Computed values

Q: What does DFT-PBE give for Co₆MoTi in P6̄m2?
A: The formation energy is -0.1 eV per atom.

Q: What does DFT (LDA) give for MoTa₂N₃ in P6̄m2?
A: The volume is 10 Å³ per atom.

Task: estimate the PET-OMAD-S (machine-learned potential) result for Zn₃CdO₄ in Cm.
Answer: volume 13 Å³ per atom

Q: What does PET-OMAD-S (machine-learned potential) give for AlGaPSb in P3m1?
A: The elastic constant C44 is 26.24 GPa, the Poisson's ratio (Hill average) is 0.284, the Vickers hardness (empirical estimate) is 4.808 GPa, the longitudinal speed of sound in a polycrystal is 4.961 km/s, the transverse speed of sound in a polycrystal is 2.724 km/s and the elastic Debye temperature is 312.9 K.

Q: What does WC give for ZnMgTe₂ in P4̄m2 (+1% biaxial strain in the (001) plane, other dimensions held)?
A: The hole mass (harmonic mean over directions) is 0.275 m_e.

Task: estimate the SCAN result for hawleyite (cadmium(II) sulfide) (at 6 GPa).
Answer: volume 23 Å³ per atom
As measured, CdS (F-43m) at ambient pressure has a volume of 24.81 Å³/atom (diffraction).

Task: estimate the DFT-PBE result for rhombohedral perovskite potassium niobium oxide (-0.75% biaxial strain in the (0001) plane).
Answer: volume 13 Å³ per atom
Experimentally, unstrained KNbO3 (P4mm) has a volume of 12.98 Å³/atom (diffraction).

Q: What does DFT-PBEsol give for YScGaN3 in P3m1?
A: The lattice constant a is 3.231 Å, the lattice constant c is 7.685 Å, the density is 5.870 g/cm³, the mean distance to the nearest neighbour is 2.237 Å, the shortest distance from Ga to its first shell of neighbours is 2.183 Å and the longest distance from Ga to its first shell of neighbours is 2.215 Å.

Task: estimate the DFT-PBEsol result for A15 V3Si in Pm-3n.
Answer: density of states within about 0.2 eV of the Fermi level 1.489 states/eV per atom, shear modulus (Hill average) 41.97 GPa, Young's modulus (Hill average) 118.0 GPa, elastic constant C11 247.2 GPa, elastic constant C12 189.6 GPa and elastic constant C44 54.07 GPa
When V3Si (Pm-3n) is measured, the Young's modulus is 213 GPa (ultrasonic), the C11 is 287.3 GPa (A15, single crystal, 298 K), the C12 is 151 GPa (A15, single crystal, 77 K) and the C44 is 81 GPa (A15).

Q: What does DFT-PBEsol give for WTaN in P3m1?
A: The resistivity from phonons at 300 K (in the basal plane) is 40.90 μΩ cm, the resistivity from phonons at 300 K (along c) is 28.06 μΩ cm, the electron-phonon coupling constant λ is 1.653 and the electrons' mean free path at 300 K is 1.974 nm.

Task: estimate the PET-OMAD-S (machine-learned potential) result for Pd₅Sr in P6/mmm.
Answer: elastic constant C44 58.87 GPa, Poisson's ratio (Hill average) 0.311, longitudinal speed of sound in a polycrystal 4.571 km/s, transverse speed of sound in a polycrystal 2.393 km/s and elastic Debye temperature 303.7 K

Q: What does DFT-r2SCAN give for alpha-elemental tin in Fd3̄m (+0.75% biaxial strain in the (110) plane)?
A: The density of states within about 0.2 eV of the Fermi level is 0.035 states/eV per atom, the energy relative to the unstrained cell is 1.106 meV/atom and the mean in-plane stress, positive in tension is 0.649 GPa.

Q: What does DFT-PBEsol give for nickel monoboride in Cmcm (at 6 GPa)?
A: The density of states within about 0.2 eV of the Fermi level is 0.275 states/eV per atom, the mean Fermi velocity is 4.888 10⁵ m/s, the Drude plasma energy (mean over directions) is 4.984 eV and the resistivity times mean free path, ρλ (mean over directions) is 10.90 10⁻¹⁶ Ω m².

Q: What does rSCAN give for Rh in Fm-3m?
A: The density of states within about 0.4 eV of the Fermi level is 1.306 states/eV per atom.

Task: estimate the rigid-ion Morse (force field) result for rutile stannic oxide (+2.25% biaxial strain in the (001) plane).
Answer: volume 12 Å³ per atom
Experiment gives unstrained SnO2 (P42/mnm) a volume of 11.92 Å³/atom (diffraction).

Task: estimate the DFT-PBEsol result for TiSi3C4 in P-4m2 (+2% biaxial strain in the (001) plane, other dimensions held).
Answer: mean distance to the nearest neighbour 1.931 Å, shortest distance from Si to its first shell of neighbours 1.912 Å and longest distance from Si to its first shell of neighbours 1.935 Å

Task: estimate the RPBE+D3 result for caesium auride in Pm3̄m (+2.4% biaxial strain in the (110) plane, other dimensions held).
Answer: hole mass (harmonic mean over directions) 0.352 m_e, energy relative to the unstrained cell 2.160 meV/atom and mean in-plane stress, positive in tension 0.321 GPa

Q: What does r²SCANh give for wurtzite aluminium antimonide?
A: The theoretical band gap is 1.9 eV.
Experimentally, AlSb (zincblende, F-43m) has a band gap of 1.63 eV.

Task: estimate the DFT-PBEsol result for AlLiSi in F4̄3m (at 7.5 GPa).
Answer: volume 16 Å³ per atom
Experiment gives AlLiSi (F-43m) at ambient pressure a volume of 17.38 Å³/atom (diffraction).

Q: What does DFT-PBEsol give for YKS₂ in R3̄m (remark: without LO-TO splitting)?
A: The highest zone-center phonon is 270 cm⁻¹.

Task: estimate the DFT-r2SCAN result for W₂CSi in P6̄m2 (remark: without LO-TO splitting).
Answer: highest zone-center phonon 613 cm⁻¹

Q: What does DFT-PBEsol give for PbBaSe₂ in P4/mmm?
A: The volume is 32 Å³ per atom.

Q: What does DFT-PBEsol give for CdZnS2 in P-4m2?
A: The bulk modulus is 69 GPa.

Q: What does DFT-PBEsol give for SiGe in P3̄m1 (+1.2% uniaxial strain along [0001])?
A: The elastic constant C44 is 42.53 GPa, the energy relative to the unstrained cell is 1.666 meV/atom, the uniaxial stress, positive in tension is 2.094 GPa, the Poisson's ratio (Hill average) is 0.223, the longitudinal speed of sound in a polycrystal is 6.169 km/s and the transverse speed of sound in a polycrystal is 3.682 km/s.